First-principles data

PBE0 gives ordered InP₀.₅As₀.₅ [P4̄m2] a calculated bandgap energy of 1.43 eV. HSE06 gives Zn₂ScAl₃O₈ [R3̄m] a calculated bandgap energy of 5.45 eV. LDA (VWN) predicts that ordered Li₀.₅Na₀.₅Cl₀.₅Br₀.₅ [R3m] ((0001) biaxial strain, ε = +3%) has a calculated bandgap energy of 4.15 eV. GW (G0W0@PBEsol) gives zirconium silicate [Cmmm] a calculated bandgap energy of 3.24 eV. In experiments on ZrSiO4 (phase not stated), the band gap is 6.5 eV (approximate). LDA predicts that ZnIn [P6̄m2] has a calculated bandgap energy of 0.00 eV. HSE06@PBE predicts that β-cristobalite silica [I4̄2d] ((001) biaxial strain, ε = +1%) has a calculated bandgap energy of 7.48 eV. Measurements on unstrained SiO2 (phase not stated) find a band gap of 8.6 eV. HSE06 predicts that AgCuO [Cmme] (+2.4% uniaxial deformation along [001]) (remark: doubtful: the step to a band edge, which was taken from another method's bands, may not hold here) has a calculated bandgap energy of 1.50 eV. HSE06@PBE gives ZnAl2ZrN4 [Pm] (at 3 GPa) a calculated bandgap energy of 3.81 eV. HSE06@PBE gives ordered Ge₀.₁₂₅Si₀.₈₇₅ [C2/m] a calculated bandgap energy of 1.12 eV. vdW-DF-cx predicts that YSc₂GaN₄ [C2/m] (-3.6% uniaxial deformation along [001]) has a calculated bandgap energy of 0.18 eV. optB88-vdW predicts that ordered Ta₀.₈Nb₀.₂C [I4/mmm] (at a pressure of 8 GPa) has a calculated bandgap energy of 0.00 eV. HSE06@PBE gives ordered Mg₀.₅Cd₀.₂₅Zn₀.₂₅O [Pm] ((001) biaxial strain, ε = +0.8%) a calculated bandgap energy of 2.76 eV. r²SCAN gives SnGeO4 [Cmmm] a calculated bandgap energy of 1.77 eV. HSE06 gives potassium tritelluride [Pnma] ((001) biaxial strain, ε = +0.75%) (remark: doubtful: the k-points may have missed a band edge, or a crossing of bands) a calculated bandgap energy of 1.41 eV. PBEsol predicts that SnAl₂ [P6₂22] has a calculated bandgap energy of 0.00 eV. WC gives NaEuZn2 [P4/mmm] a calculated bandgap energy of 0.00 eV. AM05 predicts that Sc₂GaN₃ [I4/mmm] has a calculated bandgap energy of 0.35 eV. HSE06@PBE predicts that PbSnO₂ [R3m] has a calculated bandgap energy of 1.73 eV. PBE predicts that GeSi7C8 [P3m1] has a calculated bandgap energy of 1.96 eV. HSE06@PBE gives MgZnAs₂O₇ [C2] (ordered, space group C2, 33% unlike pairs) (remark: doubtful: the cells may differ in a second way, such as a distortion that only some of them made, so their differences needn't come from the stated change) a calculated bandgap energy of 4.50 eV. PBEsol+D3 predicts that ordered Ga₁.₅Al₀.₅O₃ [Cm] (-0.8% uniaxial deformation along [010]) has a calculated bandgap energy of 2.30 eV. When Ga1.5Al0.5O3 (alloy, monoclinic beta, C2/m) is measured, the band gap is 5.15 eV (film, XPS energy loss onset). HSE06@PBE gives a two-dimensional (2D) nanosheet of ordered Hf₀.₅Zr₀.₅S₂ a calculated bandgap energy of 2.18 eV. r2SCAN+rVV10 predicts that HfZrO4 [P-4m2] (+2% biaxial strain in the (001) plane, other dimensions held) has a calculated bandgap energy of 4.47 eV. r²SCAN gives AuPdIn [F4̄3m] a calculated bandgap energy of 0.00 eV.